DFT results

r²SCAN gives Ruddlesden-Popper Ba2SnO4 (I4/mmm) a density of 6.54 g/cm³ and an energy above competing phases of -31 meV/atom. As measured, Ba2SnO4 (I4/mmm) has a density of 6.4 g/cm³ (nanostructure, experimental, nanocrystalline powder, hydrostatic in toluene).
r²SCAN gives the (001) surface of Sr2Pd3Sb2As (Immm) a surface energy of 0.8 J/m2.
r2SCANh gives Zn16ZrTi7O32 (C2/m) a magnetic moment of 0.0 μB/atom.
HSE06 predicts that delafossite CuGaO2 (R-3m) has a theoretical least direct gap of 3.79 eV and a theoretical band gap with spin-orbit coupling of 2.42 eV. In the lab, it shows a band gap of 2.55 eV (powder, optical absorption). In the lab, CuGaO2 (Pna21) shows a band gap of 1.47 eV (powder, diffuse reflectance absorption edge).
r2SCAN, against HSE06's band edges predicts that Ta on Al's site in Al2SnO5 (Cmcm) has a defect's deepest level, from the nearer band edge of 1.54 eV.
r2SCAN+U gives the barium manganese titanium oxide Ba16Mn7TiO32 (C2/m) a formation energy of -2.7 eV/atom.
r²SCAN gives the (110) surface plane of strontium bismuth oxide Sr4Bi6O19 (I23) (remark: a learned potential puts a cut that couldn't be used 0.17 J/m² lower) a semilocal ionisation energy of 6.02 eV and a semilocal electron affinity of 5.31 eV.
r2SCAN+rVV10 predicts that La4BrCl3 (I4/mmm) has a volume of 25 Å³/atom.